Al2GaB3N3P3 (space group P-62m), Pb_Al center, 1 in 6; PBE+D3(BJ); substitution energy 4.17 eV
TiSnO4 (space group I-4m2), (100) facet, 3.8 Å film; PBE; calculated smallest direct gap 3.421 eV
Hg2TeSe (space group P-4m2), neutral H interstitial, 32-atom cell, from the pure elements; PBE; defect formation energy 0.60 eV
ordered Hf0.5Ti0.5SnS4 (space group C2/m), neutral v_S center (next to 2 Sn and 1 Ti), 24-atom cell; PBE; mean outward shift of the defect site's first shell of neighbours 0.232 Å; largest shift of a host atom 0.417 Å
Li3Cl2I (space group I4/mmm); PET-OMAD-S (machine-learned potential); volume 19.9 Å³ per atom
RuNiAl3 (space group I4mm), neutral Ru_Ni center, 25-atom cell; PBEsol; density of states within about 0.4 eV of the Fermi level 0.311 states/eV per atom
LiZnPSe4 (space group I-4); PBEsol; volume 24.2 Å³ per atom
InGaAl10As12 (space group Amm2); PBEsol; energy of formation -0.40 eV per atom
Cs3SbAsI9 (space group P3m1); r²SCAN; mean electron mass 0.29 electron masses
CdBe4Se5 (space group I-4m2), (100) facet, 5.6 Å film; PBEsol; mean distance to the nearest neighbour 2.234 Å; distance between the film's outermost nuclei 4.379 Å; shortest distance between two atoms 2.173 Å
ZrSnS3Se (space group P3m1), neutral v_Se center, 24-atom cell, from the pure elements; LDA (remark: doubtful: it includes the strain energy of another functional's geometry); defect formation energy 3.47 eV
LaYTaNbO8 (space group C2); r²SCAN; energy of mixing from La2TaNbO8 and Y2TaNbO8 in the C2 structure 12.75 meV/atom
ordered WS1.5Se0.5 (space group P-3m1), Br_Se center, 1 in 6; optB86b-vdW; calculated gap between filled and empty levels 0.000 eV
Bi3SbTe6 (space group P1), neutral v_Te center (site 2 of 6), 30-atom cell; HSE06@PBE; calculated widest gap near the Fermi level 0.612 eV; calculated gap between filled and empty levels 0.612 eV
W2Mo (space group Fmmm), (010) facet, 11.1 Å film; PBE; density of states within about 0.2 eV of the Fermi level 0.680 states/eV per atom
HgSO4 (space group Pmn2_1), free-standing 2D crystal, 2 layers; HSE06@PBE; calculated band gap 3.68 eV [measured: bulk HgSO4 (Pmn21): band gap = 4.13 eV (298 K, UV-Vis-NIR transmittance)]